Simulation summary

## SrMgIn₃ intermetallic (space group F222, orthorhombic)
PET-OMat-S (machine-learned potential) results
mean atomic volume: 28.8 Å3/atom

## Cd4Te2SSe (space group Cm)
PBEsol+D3(BJ) results
mean atomic volume: 29.6 Å3/atom

## antimony oxysulfide (space group Cmc2₁, orthorhombic)
DFT (r2SCAN) results
mean atomic volume: 22.0 Å3/atom
measured: Sb2OS2 (P-1): volume 21.36 Å³/atom (diffraction)

## Sr₄SbAsBr₂ (space group I4̄m2, tetragonal)
SOGGA results
mean atomic volume: 33.0 Å3/atom

## Zr₃Ti₂Zn intermetallic (space group P4/mmm, tetragonal)
DFT (r2SCAN) results
mean atomic volume: 19.8 Å3/atom

## scandium silver telluride (ScAgTe₂) (space group R3m, rhombohedral)
PET-OMAD-S+D3(BJ) (machine-learned potential) results
mean atomic volume: 26.8 Å3/atom

## ZrSn₂TeSSe₄ (space group Cm, monoclinic)
rev-vdW-DF2 results
mean atomic volume: 26.8 Å3/atom

## AgAuCl4 (space group C2/c)
PET-MAD-S 1.6+D3(BJ) (machine-learned potential) results
mean atomic volume: 24.1 Å3/atom
measured: volume 24.88 Å³/atom (diffraction)